Computed values

β-indium monoselenide, two-dimensional structure, number of layers: 2
functional: HSE06@PBE
electron affinity: 4.40 eV
observed: InSe (layered, R3m): electron affinity 4.45 eV (few layers)

ordered Ga<sub>0.5</sub>Al<sub>0.5</sub>P(11-20) slab in R3m, rhombohedral, film 11.6 angstroms in thickness
functional: DFT-PBEsol
electron affinity: 4.46 eV

aluminum tantalate (AlTaO<sub>4</sub>) in Pbcn, orthorhombic, (010) slab, film 11.3 angstroms in thickness
functional: DFT-PBEsol
electron affinity: 3.80 eV

TiCoBi in F-43m, (110) surface, 6.3 Å film
functional: LAK
electron affinity: 4.00 eV